Calculated properties

At the DFT (LDA) level, RbFeCl3 (P63/mmc) (-1% biaxial strain in the (0001) plane) shows a density of states within about 0.2 eV of the Fermi level of 1.158 states/eV per atom, a spin polarisation near the Fermi level of -100 % and a largest spin moment on one atom of 3.410 μB. As measured, unstrained RbFeCl3 (P63/mmc) has an ordered moment of 2 μB (for Fe, 1.6 K, neutron powder diffraction). According to DFT-PBE, Sr2NbSnO6 (P4/mmm) has a density of states within about 0.2 eV of the Fermi level of 0.272 states/eV per atom. According to PET-OMAD-S+D3(BJ) (machine-learned potential), orthorhombic LaTaO4 (+3.6% biaxial strain in the (001) plane) has a volume of 14.4 Å³ per atom. When unstrained LaTaO4 (Cmc21) is measured, the volume is 13.61 Å³/atom (diffraction). At the DFT-PBE level, a two-dimensional crystal of GaAsSe2Te (remark: doubtful) shows an electron affinity of 5.15 eV. According to DFT-PBEsol, Ta2W2Mo (Fmm2) (-2.4% uniaxial strain along [001]) has a lattice constant a of 3.205 Å, a lattice constant b of 4.597 Å, a lattice constant c of 21.99 Å, a density of 16.92 g/cm³, a mean distance to the nearest neighbour of 2.691 Å and a shortest distance from Ta to its first shell of neighbours of 2.715 Å. According to rSCAN, Mg2Si (Fm-3m) has a calculated band gap of 0.38 eV. In the lab, it shows a band gap of 0.77 eV (antifluorite, 0 K, indirect). According to DFT-PBE, Co2Fe3 (C2/m) has a mean distance from the Co site to its 8 nearest neighbours of 2.460 Å. According to DFT-PBEsol, tetragonal WSi2 (I4/mmm) (-3.6% biaxial strain in the (001) plane) has a calculated band gap of 0.00 eV. Experiment gives WSi2 (hexagonal, P6222) a band gap of 0.4 eV (film, thermal gap from intrinsic region above 800 K, metastable phase, sheet resistivity vs temperature).